Crystal	Space group	Case	Functional	Remark	Result	observed
Cd2GeSiAs3P	P1, No. 1	-	GGA-PBEsol	-	bulk modulus B 67 GPa	-
TaNbAl4	F-43m, No. 216	-	HSE	doubtful: it includes the strain energy of another functional's geometry	formation energy per atom -0.27 eV atom⁻¹	-
Zn3CdIn2P2N8	P1, No. 1	-	HSE	-	lattice parameter along the a axis 5.290 angstrom; b lattice parameter 5.638 angstrom; cell parameter along the c axis 6.413 angstrom; density 6.182 g/cm3; ⟨dNN⟩ 1.818 angstrom	-
Ti2Sn	P63/mmc, No. 194	-	DFT-LDA	-	mean density of states in a window of roughly ±0.2 eV centred on EF 0.595 states/eV per atom	-
Ga5As4Sb	R3m, No. 160	6 GPa	BEEF-vdW	-	V/N 23.2 Å^3/atom	-
In2GaAs3	P3m1, No. 156	-	r²SCAN	-	V/N 26.6 Å^3/atom	-
B19 TiPd	-	+3.38% [001]/[100] shear strain	SevenNet-l3i5 (machine-learned potential)	without LO-TO splitting	highest Γ-point phonon frequency 197 cm⁻¹	-
Sn4CdSe5	I4	on the lattice of Sn4GeSe5	DFT-LDA	-	mean density of states in a window of roughly ±0.2 eV centred on EF 0.081 states/eV per atom	-
Zn2SnSiP4	I-4, No. 82	-	GGA-PBEsol	-	formation energy per atom -0.25 eV atom⁻¹	-
Sc6Sb2PS3	C2/m, No. 12	fixed Sc6As2PS3 cell	GGA-PBEsol	-	frequency of the lowest Γ-point optical mode (negative values denote imaginary frequencies) 88.79 cm⁻¹	-
V3Cu2	I4/mmm, No. 139	-	DFT-LDA	-	mean density of states in a window of roughly ±0.2 eV centred on EF 0.715 states/eV per atom	-
LaSbS2F2	Pmn21, No. 31	-	PET-OMAD-S (machine-learned potential)	-	V/N 19.1 Å^3/atom	-
Rb2PdH2	I4/mmm, No. 139	-	HSE	-	formation energy per atom -0.31 eV atom⁻¹	-
MgSb2O6	C2/m, No. 12	-	GGA-PBEsol	-	formation energy per atom -1.62 eV atom⁻¹	MgSb2O6 (bystromite (tetragonal), P42/mnm): formation enthalpy -1743 kJ/mol (powder, 298.15 K, high-temperature oxide melt solution calorimetry)
Ag3Al	Imm2, No. 44	-	PET-OMat-S (machine-learned potential)	-	frequency of the lowest Γ-point optical mode (negative values denote imaginary frequencies) 55.87 cm⁻¹	-
Nb6Mo	C2/m	-	HSE	-	frequency of the lowest Γ-point optical mode (negative values denote imaginary frequencies) 82.88 cm⁻¹	-
Rb4Na2AsP	P-6m2, No. 187	-	r²SCAN+D3(BJ)	-	me* 0.15 mₑ	-
gamma-Mg2GeO4	-	uniaxial strain ∥ [001]: +1.2%	DD-r²SCANH	-	theoretical Eg 6.77 eV	Mg2GeO4 (spinel, Fd-3m): optical gap 5.1 eV (film, spectroscopic ellipsometry)
Ag3Cd2BiO6	C2/m	-2% biaxial strain in the (010) plane	HSE	-	E_strain 8.758 meV atom⁻¹; average of the two in-plane principal stresses (tension taken as positive) -4.505 GPa	-
Na2MgZrSe4	P2/m, No. 10	-	rSCAN	-	harmonic mean of the directional hole effective masses 0.479 mₑ	-
BaSr2NiO4	C2/c, No. 15	7.5 GPa	r²SCAN+rVV10	-	theoretical Eg 1.10 eV	-
CoB	Pnma, No. 62	biaxially strained by +3% in the (010) plane	HSEsol	-	E_strain 22.81 meV atom⁻¹; average of the two in-plane principal stresses (tension taken as positive) 16.02 GPa	-
AgZnAsO4	I-4, No. 82	biaxially strained by +0.75% in the (001) plane	HISS	-	theoretical Eg 3.74 eV	-
NbTa2Mo3	Cmm2, No. 35	-	SevenNet-l3i5 (machine-learned potential)	-	frequency of the lowest Γ-point optical mode (negative values denote imaginary frequencies) 38.81 cm⁻¹	-
Mg2LaZn3	P6/mmm, No. 191	-	DFT-LDA	-	theoretical Eg 0.00 eV	-
Rb2ZnGeTe4	I-42m, No. 121	-	r²SCAN	-	frequency of the lowest Γ-point optical mode (negative values denote imaginary frequencies) 45.91 cm⁻¹	-
CsRbAu2F8	Imm2, No. 44	-	optB88-vdW	doubtful: it includes the strain energy of another functional's geometry	mixing enthalpy with respect to Immm CsAuF4 and Immm RbAuF4 3.319 meV atom⁻¹	-
LuYTl2Te3S	Pm, No. 6	-	GGA-PBEsol	-	V/N 30.7 Å^3/atom	-
ScVO4	P2/c, No. 13	-	PET-OMat-S (machine-learned potential)	-	frequency of the lowest Γ-point optical mode (negative values denote imaginary frequencies) 82.45 cm⁻¹	-
In4Al3P7	R3m, No. 160	-	GGA-PBEsol	doubtful	mean clamped-ion dielectric constant 9.725; orientationally averaged refractive index in the long-wavelength limit 3.119	-
CsCuClI	Cmcm, No. 63	-	MACE-MPA-0 (machine-learned potential)	-	V/N 35.3 Å^3/atom	-
LaPtSbO6	P312	-	r²SCAN	-	lattice parameter along the a axis 5.273 angstrom; cell parameter along the c axis 5.214 angstrom; density 7.296 g/cm3; ⟨dNN⟩ 2.050 angstrom	-